DFT results

cubic GeTe / r²SCAN+rVV10 / G-modulus: 48 GPa / Young's modulus (Y): 111 GPa; vs measured: GeTe (R3m): shear modulus 20 GPa (resonant ultrasound spectroscopy at room temperature); GeTe (rhombohedral, R3m): Young's modulus 58.5 GPa (ceramic, 300 K, derived from ultrasonic sound velocities)
orthorhombic zirconium iron hydride (ZrFeH₃) (space group Cmcm) / GGA-PBEsol (remark: the magnetic order is undecided) / net spin moment: 0.00 μ_B/atom
orthorhombic magnesium iron rhodium sulfide (MgFeRhS₄) (space group Imma) / r2SCAN meta-GGA / max. atomic moment: 3.45 μB / μ0M: 0.00 T / energy gain of the FM state over the most stable alternative spin configuration: -129 meV per magnetic atom
monoclinic CuH₂F₄ (space group P2₁/c) / the learned potential PET-MAD, at its own relaxed structure and not DFT's / equilibrium volume predicted by a machine-learned interatomic potential: 10.53 Å³ per atom / MLFF-predicted E_form after MLFF relaxation: -1.620 eV/atom / ΔE_MLIP vs. competing phases (all phases MLIP-relaxed): 53 meV per atom